Computed values

r²SCAN predicts that the point defect B_C (site 4 of 6) in Sn2Si5C6Ge in R3m (site fraction 1/18) has a lattice parameter a of 3.315 Å, a unit-cell edge length c of 58.63 Å, an average nearest-neighbor distance at the 4-coordinate dopant site of 2.071 Å and a relative change in volume per atom of 1.093 %.
r²SCAN predicts that Au4Al in Cmmm has an average volume per atom of 18 Å3/atom. Measurements on Au4Al (P213) find a volume of 16.59 Å³/atom (diffraction).
r²SCAN gives Y3PtAu2In3(10-10) surface in P-62m (19.9 Å slab) a γ_surf of 1.4 J m⁻².
r2SCAN+D3(BJ) predicts that the (010) surface of Mg8Ag2In in Imm2 (7.1 Å film) has an E_vac − E_F of 3.6 eV.
r²SCAN predicts that the point defect Cl_F (next to 6 K) in FrK2F3 in P-3m1 (16.7% Cl doping) has a calculated width of the largest electronic gap close to E_F of 4.881 eV and a calculated HOMO-LUMO gap of 4.881 eV.
GGA-PBEsol predicts that a neutral Sn-on-Pt antisite (site 2 of 2) in La5Pt2Sn in Fmmm (32-atom cell) has an electronic DOS in a window of about ±0.4 eV centered on the Fermi energy of 1.137 states/eV per atom.
HSE predicts that BaAg2GeS4(001) surface in I222 (15.9 Å slab) has a calculated E_gap of 2.1 eV. Experimentally, bulk BaAg2GeS4 (tetragonal, I-42m) has a band gap of 2.12 eV.
r²SCAN predicts that the point defect V_Ru^{0} (site 3 of 5) in Ru5Rh in C2/m (in the rhodium-rich limit, using a cell of 36 atoms) has a formation energy of 2.4 eV.
HSEsol gives a (110) slab of Hf2RhZn (approx. thickness 9 Å, Ir instead of the outermost Rh) a calculated E_gap of 0.0 eV.
r²SCAN predicts that the point defect Bi_i^{0} in Cs2SrMgBi2 in P-4m2 (24-site supercell) has a calculated width of the largest electronic gap close to E_F of 0.443 eV and a calculated HOMO-LUMO gap of 0.186 eV.
HSE predicts that the point defect H_i^{0} in Zr2S3 in R-3 (40-site supercell) has an electronic DOS in a window of about ±0.4 eV centered on the Fermi energy of 0.311 states/eV per atom.
MGGAC predicts that In2Al(001) surface in C2/c (11.1 Å slab) has an E_vac − E_F of 4.1 eV.
HSE gives HfZrFe2Cu in Cc a calculated E_gap of 0.0 eV.
HSE gives the point defect S_O (next to 2 Nb) in K3Nb2BiO9 in P-3m1 (site fraction 1/18) (remark: doubtful) a calculated width of the largest electronic gap close to E_F of 0.825 eV.
GGA-PBEsol gives the (10-10) surface of Hf6AlAs2 in P-62m (12.5 Å film) an electronic DOS in a window of about ±0.2 eV centered on the Fermi energy of 0.897 states/eV per atom.
GGA-PBEsol gives Mg3BePo4 in P-43m a refractive index difference n_e − n_o of 0.000.
GGA-PBEsol gives Nb4Mo8IrRh3 in Cm an E_form of -0.1 eV/atom.
r²SCAN predicts that Sc2ZrTaNi8Ga4 in Imm2 has an average volume per atom of 14 Å3/atom.
r²SCAN predicts that MgLaNO in Pca21 has a directional harmonic mean hole mass ⟨1/m_h*⟩⁻¹ of 0.877 m_e.
LDA predicts that the point defect Br_S in Hg2STe in I-42d (site fraction 1/8) (remark: doubtful: it includes the strain energy of another functional's geometry) has a substitutional energy of -0.1 eV.
GGA-PBEsol gives CoMoAs2(10-10) surface in P63/mmc (11.8 Å slab) an electronic DOS in a window of about ±0.2 eV centered on the Fermi energy of 0.755 states/eV per atom.
HSE gives Cs2InBiI6(10-10) surface in R-3 (5.1 Å slab) an average nearest-neighbour interatomic distance of 3.132 Å, a film thickness (nucleus to nucleus) of 4.505 Å and a minimum atomic pair distance r_min of 2.871 Å.
r²SCAN gives the point defect Ga_Pd^{0} in MgRhPdGa in F-43m (32 atoms per supercell, pure elements as reference) a formation energy of 2.1 eV.
BLYP predicts that Ni3In4(001) surface in C2/m (9.8 Å slab) (remark: doubtful: it includes the strain energy of another functional's geometry) has a γ_surf of 0.5 J m⁻².